Computed values

Lu2MnO4 (space group P21/c); r2SCAN+U; volume: 13.1 Å³/atom
Bi$_2$Ni$_2$S$_5$ (space group #143); r2SCAN+rVV10; volume: 21.1 Å³/atom
PaNiAg$_4$ (space group #63); r2SCAN meta-GGA; volume: 17.6 Å³/atom
AgMo6Te6 (space group C2/m); r2SCAN+rVV10; volume: 25.1 Å³/atom [expt.: volume = 24.63 Å³/atom (diffraction)]
YCoHfN$_3$ (space group #59); r2SCAN meta-GGA; volume: 11.6 Å³/atom
ordered In$_{0.5}$Ga$_{1.5}$S$_3$ (space group #144); r2SCAN+rVV10; volume: 22.4 Å³/atom
PdO2 (space group P-3m1); r2SCAN+rVV10; volume: 11.1 Å³/atom
Ca$_3$LaNiTi$_2$N$_6$ (space group #107); r2SCAN meta-GGA; volume: 14.6 Å³/atom
Cu$_5$O$_4$ (space group #47); r2SCAN+U; volume: 11.2 Å³/atom
Cu$_4$WO$_5$ (space group #36); r2SCAN meta-GGA; volume: 13.1 Å³/atom
In$_2$SnO$_2$ (space group #147); r2SCAN+rVV10; volume: 17.5 Å³/atom
InTiWN$_2$ (space group #156), no spin; r2SCAN meta-GGA; volume: 12.7 Å³/atom